YGaAlN3 (Imm2, orthorhombic), under 4 GPa; DFT-PBE; electron band mass 0.19 m_0
BePb4SSe4 (I4mm, tetragonal), under 3 GPa; rev-vdW-DF2; cell length a 4.179 Å; lattice parameter c 28.73 Å; crystal density 7.848 g/cm^3; average nearest-neighbor distance ⟨dNN⟩ 2.625 Å; shortest Se–neighbor distance in the first coordination shell 2.233 Å; maximum first-shell bond length around selenium 2.964 Å
CaSbCl (Fmmm), on the lattice of CaSbBr; DFT-PBE; average nearest-neighbor distance ⟨dNN⟩ 2.922 Å; average of the 4 shortest interatomic distances from the Cl site 2.926 Å
HgCr2S4 (Fd-3m, cubic); DFT-r2SCAN; calculated VBM–CBM gap 0.23 eV; vs experimental value: optical gap = 1.4 eV (optical absorption edge)
HfCo2 (Fd-3m, cubic), under 12 GPa; PET-OMAD-S (machine-learned potential); min. optical phonon freq. at Γ (imag. as negative) 123.5 cm-1
antiperovskite La3InN (Pm-3m, cubic); DFT-PBE; calculated VBM–CBM gap 0.00 eV
tetragonal GeS2 (I-42d); PBEsol+D3; calculated VBM–CBM gap 1.80 eV; vs experimental value: GeS2 (amorphous): optical gap = 3.2 eV (298 K, approximate)
Sr3SeTe2 (P-6m2, hexagonal), at the lattice parameters of Ca3SeTe2; DFT-HSE06; calculated VBM–CBM gap 2.40 eV
NbMoS4, sheet; DFT-r2SCAN; calculated VBM–CBM gap 0.00 eV
GaIn2BN4 (Cm), at 2 GPa; DFT-PBE; electron band mass 0.10 m_0
rocksalt TiN, uniaxially strained by +2% along [001]; DFT-PBE (remark: without LO-TO splitting); highest Γ-point phonon frequency 514 cm-1
YNbO4 (P21), +2.25% uniaxial strain along [001]; HSE06@PBE; calculated VBM–CBM gap 4.74 eV; vs experimental value: unstrained YNbO4 (monoclinic fergusonite, C2/c): band gap = 4.55 eV (powder, UV-vis diffuse reflectance)
Cu3TaSe3S (R3m, rhombohedral), +1% (11-20) biaxial strain; DFT-PBEsol; energy difference ΔE with respect to the unstrained lattice 0.915 meV/atom; average in-plane stress (tensile positive) 0.779 GPa
tetragonal perovskite SrRuO3 (I4/mcm, tetragonal); DFT-PBE; atomic volume 12.4 A^3/atom; vs experimental value: SrRuO3 (Pnma): volume = 12.08 Å³/atom (diffraction)
Al2Ga2P3As (Pm, monoclinic), uniaxially strained by -1.6% along [100]; DFT-PBEsol; electron band mass 0.30 m_0
MoReS2Te2 (P3m1, trigonal), +1.5% (0001) biaxial strain, out-of-plane dimension fixed; PBE+D3(BJ); average DOS within approximately ±0.4 eV of the Fermi level 0.494 states/eV per atom; energy difference ΔE with respect to the unstrained lattice 4.685 meV/atom; average in-plane stress (tensile positive) 2.437 GPa
Ti2P4Te (P-6m2, hexagonal); PET-MAD-S 1.6 (machine-learned potential); atomic volume 24.5 A^3/atom
NaYZr2O6 (Amm2, orthorhombic), under 3 GPa; DFT-PBE; maximum first-shell bond length around sodium 2.412 Å; volumetric change -2.338 %
Zn2SeTe, sheet; r²SCAN+rVV10; average DOS within approximately ±0.2 eV of the Fermi level 0.247 states/eV per atom
TaZrS4 (P2/m); optB86b-vdW; average DOS within approximately ±0.2 eV of the Fermi level 0.367 states/eV per atom
In5GaN6 (Cm, monoclinic), under uniaxial strain of +1.6% in the [001] direction, other dimensions fixed; DFT (LDA); energy difference ΔE with respect to the unstrained lattice 2.155 meV/atom; σ_uniaxial (tensile > 0) 3.597 GPa
D022 TiAl3 (I4/mmm, tetragonal); DFT-r2SCAN; B0 116 GPa; vs experimental value: bulk modulus = 105.6 GPa (tI8, polycrystal, average of single-crystal constants)
Cd3Cu5 (Pmm2, orthorhombic); DFT-PBEsol; atomic volume 14.6 A^3/atom
NiAl2 (I4/mmm, tetragonal), [001]–[100] shear strain: +6.75%; PW91; min. optical phonon freq. at Γ (imag. as negative) 162.3 cm-1
TiNbSi4 (F222, orthorhombic), uniaxially strained by +1.5% along [001]; DFT-PBEsol; maximum first-shell bond length around niobium 2.787 Å; average lateral strain -0.267 %
hexagonal CrSi2, uniaxially strained by -1.2% along [0001]; rSCAN; electron band mass 0.90 m_0; vs experimental value: unstrained CrSi2 (C40, P6222): electron mass = 12 m_e (density-of-states)
CrCS (Pmn2_1, orthorhombic), -0.8% (001) biaxial strain; DFT-PBEsol; cell length a 2.866 Å; unit-cell parameter b 5.181 Å; lattice parameter c 4.293 Å; crystal density 5.004 g/cm^3; average nearest-neighbor distance ⟨dNN⟩ 1.797 Å; shortest S–neighbor distance in the first coordination shell 1.715 Å
wurtzite AlN (P6_3mc, hexagonal); rVV10; atomic volume 10.7 A^3/atom; vs experimental value: volume = 10.43 Å³/atom (diffraction)
Tl2ClI, sheet, +3% biaxial strain in its plane; HSE06@PBE (remark: doubtful); conduction band minimum below the vacuum level 2.71 eV
TaMoSeTe3, sheet, +2% uniaxial strain in its plane, at right angles to a shortest lattice vector, other dimensions held; LDA+SOC; average DOS within approximately ±0.2 eV of the Fermi level 0.718 states/eV per atom
TiNbO4 (I-4m2, tetragonal), +2.4% (001) biaxial strain; DFT-PBEsol; calculated VBM–CBM gap 0.00 eV
BaMn2SbBi (P3m1, trigonal); RPBE; calculated VBM–CBM gap 0.00 eV